In the lab, LaN (Fm-3m) shows a volume of 18.50 Å³/atom (diffraction). Within r2SCAN+rVV10, LaN (lanthanum nitride) (Pnma) is found to have a volume of 19 Å³ per atom. Mn4Co7Si6 (Im-3m) was studied in DFT-r2SCAN, where its energy of formation equals -0.3 eV per atom. Measurements on PbSiO3 (P2/c) find a volume of 14.79 Å³/atom (diffraction). PbSiO3 (lead metasilicate) (P21/c) was studied in DFT-r2SCAN, where its volume equals 15 Å³ per atom. Within DFT-r2SCAN, Mg2Ru3PdSn2 (P-4m2) is found to have a density of 9.19 g/cm³, a cohesive energy of 4.41 eV/atom and a states at Fermi level of 0.549 per eV per atom. Within DFT-HSE06, ordered Cs0.5Li0.5LuO2 (R-3m) is found to have an energy of formation of -2.8 eV per atom. VOF (vanadium(III) oxyfluoride) (P42/m) was studied in DFT-PBE, where its energy of formation equals -2.5 eV per atom. Ta4NbB4 (Immm) was studied in DFT-PBE, where its density equals 13.02 g/cm³, its energy above competing phases equals 24 meV/atom, its cohesive energy equals 7.88 eV/atom and its states at Fermi level equals 0.27 per eV per atom. Within DFT-r2SCAN, La2PtSi3 (Pmma) is found to have an energy of formation of -1.1 eV per atom. CaSm3C (R3m) was studied in DFT-r2SCAN, where its volume equals 30 Å³ per atom. Li3CuF6 (P21/c) was studied in DFT-r2SCAN, where its density equals 3.50 g/cm³, its energy above competing phases equals 9 meV/atom and its cohesive energy equals 3.98 eV/atom. NaLuO2 (I41/amd) was studied in DFT-HSE06, where its calculated band gap equals 5.6 eV. NaTaWO6 (Imma) was studied in DFT-HSE06, where its calculated band gap equals 4.3 eV.